Computed values

Hg₃BeSe₄ in No. 121 by HSEsol → cell volume per atom 24.8 A^3/atom
InF₃ in No. 167 by rev-vdW-DF2 → cell volume per atom 14.7 A^3/atom [expt.: volume = 15.19 Å³/atom (diffraction)]
RbLiO in No. 62 by optB86b-vdW → cell volume per atom 16.9 A^3/atom [expt.: volume = 17.11 Å³/atom (diffraction)]
In₂AlAs₃ in No. 119 by r2SCAN+rVV10 → cell volume per atom 26.2 A^3/atom
half-Heusler TiNiSn by r2SCAN+rVV10 → cell volume per atom 17.0 A^3/atom [expt.: volume = 17.47 Å³/atom (diffraction)]
AgAl3As2Te2 in P-4m2 by HSE06 → cell volume per atom 26.6 A^3/atom
La2PtCu3 in Fmmm by r2SCAN → cell volume per atom 21.1 A^3/atom
BiIn₄Te₃ in No. 139 by r2SCAN → cell volume per atom 30.2 A^3/atom
BaGa₂GeSe₆ in No. 1 by r2SCAN → cell volume per atom 27.3 A^3/atom
TiW2Si6 in C222 by r2SCAN → cell volume per atom 13.5 A^3/atom
Cu5GeP in P4/mmm by r2SCAN → cell volume per atom 12.9 A^3/atom
TmMn₂O₅ in No. 55 by r2SCAN → cell volume per atom 10.6 A^3/atom
NaBH4 in Pnma by r2SCAN → cell volume per atom 8.9 A^3/atom
Fe₇O₄(PO₄)₄ in No. 2 by r2SCAN+U → cell volume per atom 11.4 A^3/atom
AlTaO₄ in No. 60 by r2SCAN+rVV10 → cell volume per atom 9.9 A^3/atom [expt.: volume = 10.06 Å³/atom (diffraction)]
CoNi₇ in No. 225 by r2SCAN → cell volume per atom 10.6 A^3/atom